Task: estimate the PET-MAD-S 1.6 (machine-learned potential) result for ScRhAu2 (P4/mmm) (-3% uniaxial strain along [110]).
Answer: volume 16.5 Å³ per atom

Task: estimate the r2SCAN meta-GGA result for paratellurite (tellurium dioxide) (remark: without LO-TO splitting).
Answer: top optical phonon 780 cm⁻¹
Experiment gives it a highest zone-centre phonon of 786 cm⁻¹ (at 85 K, by Raman scattering, on a single crystal).

Task: estimate the M11 result for IrNaSe₂ (R3m).
Answer: calculated smallest direct gap 6.104 eV

Task: estimate the rVV10 result for TaN₂F₄ (P-1).
Answer: lowest optical phonon at the zone centre (negative if imaginary) 26.59 cm⁻¹

Q: What does rev-vdW-DF2 give for SbSBr (P3m1)?
A: The energy of formation is -0.58 eV per atom.

Task: estimate the PET-OMat-S (machine-learned potential) result for Ba2MgB2O6 (C2/m).
Answer: mean lattice thermal conductivity at 300 K 2.241 W/(m K) and mean lattice thermal conductivity at 300 K with a single isotope of each element 2.259 W/(m K)

Q: What does r2SCAN-L give for TaVGa (Imma) (+1% biaxial strain in the (100) plane, other dimensions held)?
A: The calculated band gap is 0.00 eV.

Task: estimate the r2SCANh result for SiAsH (R3m).
Answer: calculated smallest direct gap 3.600 eV

Task: estimate the r2SCAN meta-GGA result for Zn₂CdMgTe₂S₂ (Cm).
Answer: energy of formation -0.84 eV per atom

Q: What does r2SCAN meta-GGA give for BiLi₄K₂Sb (Pmm2) (-1.5% uniaxial strain along [001])?
A: The lowest optical phonon at the zone centre (negative if imaginary) is 63.96 cm⁻¹.

Task: estimate the PET-OMat-S (machine-learned potential) result for AuGeP (P3m1).
Answer: elastic constant C44 32.98 GPa, Poisson's ratio (Hill average) 0.374, longitudinal speed of sound in a polycrystal 3.806 km/s, transverse speed of sound in a polycrystal 1.708 km/s and elastic Debye temperature 219.1 K

Q: What does PET-OMat-S (machine-learned potential) give for Zn₂CdMg₂Se₅ (Imm2) (remark: without LO-TO splitting)?
A: The top optical phonon is 324 cm⁻¹.

Task: estimate the rSCAN result for LiNa₃Se₂ (P-4m2) (remark: doubtful: it includes the strain energy of another functional's geometry).
Answer: energy of formation -1.25 eV per atom

Q: What does DFT (PBEsol) give for TiW (Cmmm)?
A: The volume is 15.6 Å³ per atom.

Task: estimate the GFN1-xTB (tight binding) result for TiPt2S2Se4 (P3m1) (at 4 GPa) (remark: without LO-TO splitting).
Answer: top optical phonon 286 cm⁻¹

Task: estimate the DFT (PBEsol) result for Pt₉Mn₂Hf (P-3m1).
Answer: density of states within about 0.4 eV of the Fermi level 0.703 states/eV per atom, spin polarisation near the Fermi level 29.87 %, shear modulus (Hill average) 101.7 GPa, Young's modulus (Hill average) 268.6 GPa, elastic constant C11 404.2 GPa and elastic constant C12 182.0 GPa